Calculated properties

ordered Mg0.8Hg0.2Se (R3m)
functional: r²SCAN
theoretical bandgap energy: 1.25 eV

TiNb3N4 (Pm-3m)
functional: r²SCAN
theoretical bandgap energy: 0.00 eV

YNbNi2Sn2 (R3m)
functional: HSE
theoretical bandgap energy: 0.62 eV

AlGe2Sb (I-42d)
functional: HSE
theoretical bandgap energy: 0.81 eV

ordered BaGe2.5Si1.5O9 (P-6)
functional: HSE
theoretical bandgap energy: 5.33 eV

ordered MgGe0.5Si0.5N2 (Pc)
functional: r²SCAN+rVV10
theoretical bandgap energy: 4.06 eV

CuInSnS4 thiospinel (Imma)
functional: HSE
theoretical bandgap energy: 1.33 eV
lab value: CuInSnS4 (alloy, Fd-3m): band gap 1.52 eV (UV-vis-NIR spectroscopy)

TbBiSe3 (R3m)
functional: HSE
remark: 4f levels left out
theoretical bandgap energy: 1.69 eV

Hf2MnZn (P4/mmm)
functional: r²SCAN
theoretical bandgap energy: 0.00 eV

TiO2-II (Pbcn)
functional: HSE
theoretical bandgap energy: 4.24 eV
lab value: TiO2 (Pbcn): band gap 3.18 eV (powder, nanostructure, valence-loss EELS and UV-VIS diffuse reflectance)

Sc3Pd7Si4 (C2/m)
functional: r²SCAN
theoretical bandgap energy: 0.00 eV

Zr3Ni4Ge4 (Immm)
functional: r²SCAN
theoretical bandgap energy: 0.00 eV

ordered CuIn0.5Ga0.5Se2 (I-4)
functional: HSE
theoretical bandgap energy: 1.08 eV

Ca4ZnO5 (I4)
functional: HSE
theoretical bandgap energy: 4.88 eV

MgTeO4 (P2/c)
functional: HSE
theoretical bandgap energy: 3.79 eV

MgPdF6 (R-3)
functional: HSE
theoretical bandgap energy: 4.22 eV

Hg(OH)F (P212121)
functional: HSE
theoretical bandgap energy: 3.22 eV

Mn3SiN (I4/mcm)
functional: r²SCAN
theoretical bandgap energy: 0.00 eV

BaTlPb2 (P4/mmm)
functional: r²SCAN
theoretical bandgap energy: 0.00 eV

marcasite FeS2
functional: HSE
theoretical bandgap energy: 2.22 eV

Mg2Ga2Se5 (P-3m1)
functional: HSE
theoretical bandgap energy: 1.38 eV

Bi2MgTiO6 (R3)
functional: r²SCAN
theoretical bandgap energy: 3.13 eV

Mg2GaSbN4 (Pmn21)
functional: DD-RSH-CAM with spin-orbit coupling
theoretical bandgap energy: 3.25 eV

Tb3AuO6 (P-1)
functional: r²SCANh
remark: 4f levels left out
theoretical bandgap energy: 3.23 eV